Simulation summary

When In$_5$GaSe$_5$S [P3m1] is calculated with SevenNet-l3i5+D3(BJ) (machine-learned potential), the shear modulus (Hill average) is 12.13 GPa, the Young's modulus (Hill average) is 32.02 GPa, the elastic constant C11 is 64.87 GPa, the elastic constant C12 is 32.74 GPa, the elastic constant C13 is 12.19 GPa and the elastic constant C33 is 39.63 GPa.
When LuIn$_3$ [Pm-3m] (cell parameters taken from LaIn$_3$) is calculated with PBEsol, the shear modulus (Hill average) is 15.74 GPa, the Young's modulus (Hill average) is 40.98 GPa, the elastic constant C11 is 55.37 GPa, the elastic constant C12 is 23.99 GPa, the elastic constant C44 is 15.78 GPa and the Poisson's ratio (Hill average) is 0.302.
When ordered Sn$_{0.5}$Si$_{0.5}$O$_2$ [P2$_1$] is calculated with rigid-ion Morse (force field) (remark: doubtful: it relaxed to a cell whose proportions differ from the given one's by over 8%), the shear modulus (Hill average) is 30.16 GPa, the Young's modulus (Hill average) is 62.69 GPa, the Poisson's ratio (Hill average) is 0.039, the longitudinal speed of sound in a polycrystal is 3.955 km/s, the transverse speed of sound in a polycrystal is 2.739 km/s and the elastic Debye temperature is 363.6 K.
We ran PET-OMat-S (machine-learned potential) on In$_3$Al$_3$P$_2$As$_4$ [Cm] and found that its shear modulus (Hill average) is 33.47 GPa and its Young's modulus (Hill average) is 84.76 GPa.
When antifluorite Li$_2$S [Fm-3m] is calculated with LDA, the shear modulus (Hill average) is 34.44 GPa, the Young's modulus (Hill average) is 81.87 GPa, the elastic constant C11 is 91.15 GPa, the elastic constant C12 is 20.14 GPa and the elastic constant C44 is 33.75 GPa.
We ran MACE-MPA-0 (machine-learned potential) on Ti$_2$NbN$_3$ [Cmmm] and found that its shear modulus (Hill average) is 131.9 GPa, its Young's modulus (Hill average) is 339.6 GPa, its highest zone-centre vibration of the computed cell is 548.6 cm⁻¹, its energy relative to the I4/mmm order is 6.410 meV/atom, its Poisson's ratio (Hill average) is 0.287 and its longitudinal speed of sound in a polycrystal is 8.331 km/s.
When InGaScAlSe$_6$ [R3] is calculated with SevenNet-0 (machine-learned potential), the shear modulus (Hill average) is 15.28 GPa, the Young's modulus (Hill average) is 42.23 GPa, the elastic constant C11 is 90.08 GPa, the elastic constant C12 is 60.66 GPa, the elastic constant C13 is 40.79 GPa and the elastic constant C33 is 78.55 GPa.
When half-Heusler TiNiSi is calculated with MACE-MPA-0+D3(BJ) (machine-learned potential), the shear modulus (Hill average) is 75.45 GPa, the Young's modulus (Hill average) is 195.6 GPa, the elastic constant C11 is 243.0 GPa, the elastic constant C12 is 118.3 GPa, the elastic constant C44 is 85.71 GPa and the Poisson's ratio (Hill average) is 0.296.
We ran PBEsol on Sn$_3$N$_4$ [I-43d] and found that its shear modulus (Hill average) is 40.10 GPa, its Young's modulus (Hill average) is 102.4 GPa, its energy relative to the P31c structure is 4.06 meV/atom, its Poisson's ratio (Hill average) is 0.277 and its Vickers hardness (empirical estimate) is 6.055 GPa. When Sn3N4 (Fd-3m) is measured, the Vickers hardness is 11 GPa (load 1 N). When Sn3N4 (γ, spinel, Fd-3m) is measured, the shear modulus is 64 GPa (nanoindentation).
When Al$_3$PAs$_2$ [P3m1] is calculated with PET-OMAD-S (machine-learned potential), the shear modulus (Hill average) is 37.54 GPa, the Young's modulus (Hill average) is 96.00 GPa, the elastic constant C11 is 130.4 GPa, the elastic constant C12 is 47.32 GPa, the elastic constant C13 is 39.19 GPa and the elastic constant C33 is 138.6 GPa.
When α-AlF3 [R-3c] is calculated with PET-OMat-S+D3(BJ) (machine-learned potential), the shear modulus (Hill average) is 62.23 GPa, the Young's modulus (Hill average) is 122.0 GPa, the elastic constant C11 is 106.8 GPa, the elastic constant C12 is -43.39 GPa, the elastic constant C13 is 30.26 GPa and the elastic constant C33 is 170.8 GPa.
When AuGaAsCl [I2$_1$2$_1$2$_1$] is calculated with PBE, the shear modulus (Hill average) is 13.57 GPa, the Young's modulus (Hill average) is 35.33 GPa, the Poisson's ratio (Hill average) is 0.301, the longitudinal speed of sound in a polycrystal is 2.919 km/s and the transverse speed of sound in a polycrystal is 1.556 km/s.